Calculations on hexagonal BaNi3Zn2 (space group P6/mmm) with rev-vdW-DF2 yield a volume of 16.3 Å³ per atom.
With SevenNet-l3i5 (machine-learned potential), we obtain for monoclinic V2W (space group C2/m) a volume of 14.3 Å³ per atom.
With r2SCAN+D3(BJ)-ATM, we obtain for KAgTl2O2 (space group Cm) a volume of 21.3 Å³ per atom.
With HSE06, we obtain for cubic CaLiScIn (space group F-43m) a volume of 24.8 Å³ per atom.
Calculations on BaMgO2 (space group P3121) with r2SCAN+D3(BJ) yield a volume of 16.8 Å³ per atom.
With rVV10, we obtain for tetragonal Ta3PdZn2 (space group P4/mmm) a volume of 16.4 Å³ per atom.
Calculations on SrYAl4 (space group F-43m) with LDA yield a volume of 20.6 Å³ per atom.
Calculations on tetragonal PdCu3 (space group I4/mmm) with LDA yield a volume of 11.9 Å³ per atom. In experiments on PdCu3 (P4/mmm), the volume is 12.50 Å³/atom (diffraction).
With PBEsol, we obtain for tetragonal Ta2MoZn (space group P4/mmm) a volume of 16.0 Å³ per atom.
With CHGNet 0.3.0 (machine-learned potential), we obtain for orthorhombic Sc3NiCu2 (space group Cmmm) (at p = 6 GPa) a volume of 15.8 Å³ per atom.
With HSE06, we obtain for cubic NbOsSb (space group F-43m) a volume of 19.5 Å³ per atom.
Calculations on monoclinic ZrSnSe4 (space group P2/m) with HSE06+D3(BJ) yield a volume of 24.4 Å³ per atom.